Q: What does PBEsol+DMFT give for N2 Ta1 Ti1 Zr2 (#38)?
A: The computed energy band gap is 0.00 eV.

Q: What does r2SCAN+D3(BJ) give for C<sub>10</sub>H<sub>10</sub>I<sub>2</sub>CdN<sub>6</sub>O<sub>2</sub> (#2)?
A: The computed energy band gap is 1.98 eV.

Task: estimate the HSE06 result for ordered PbS<sub>0.5</sub>Te<sub>0.5</sub> (#65).
Answer: computed energy band gap 0.79 eV

Task: estimate the TPSSh result for La2 Na1 S1 Se3 Tl1 (#6).
Answer: computed energy band gap 2.15 eV

Task: estimate the SCAN result for F6 Ga1 In1 Pb1 (#149) (fixed InCdGaF<sub>6</sub> cell).
Answer: computed energy band gap 3.31 eV

Task: estimate the HSE06 result for β-MgMoO<sub>4</sub> (#12).
Answer: computed energy band gap 5.36 eV
Experimentally, MgMoO4 (C2/m) has an optical gap of 4.97 eV (the energy at which the edge's Urbach tails converge, from 100 to 500 K, by optical absorption, on a single crystal).

Q: What does r2SCAN give for At1 I7 Zn4 (#8)?
A: The computed energy band gap is 1.87 eV.

Q: What does HSE06 give for Cd2Ti2SnO8 (C2/m)?
A: The computed energy band gap is 4.18 eV.

Q: What does PBEsol give for Au3 Cu1 Ni2 Pt6 Rh4 (#1)?
A: The computed energy band gap is 0.00 eV.

Q: What does SOGGA give for C2 In1 Mo3 (#194)?
A: The computed energy band gap is 0.00 eV.

Task: estimate the rVV10 result for C2H5N3O3 (Cc) (at 2 GPa).
Answer: computed energy band gap 2.96 eV

Task: estimate the PBEsol result for B1 Cr2 (#140) (+1% isotropic strain within the (001) plane).
Answer: computed energy band gap 0.00 eV
Experimentally, unstrained B1 Cr2 (tetragonal, I4/mcm) has a band gap of 0 eV (metallic, no gap).

Q: What does PBE0 give for As2 Ba3 O1 Zn1 (#123)?
A: The computed energy band gap is 1.81 eV.

Q: What does HSE06+D3(BJ) give for Bi2SbGaS6 (R3m)?
A: The computed energy band gap is 0.93 eV.

Q: What does rev-vdW-DF2 give for Au7Pd2In2 (C2/m)?
A: The computed energy band gap is 0.00 eV.

Task: estimate the HSE06 result for Ag1 K1 O2 (#47).
Answer: computed energy band gap 2.34 eV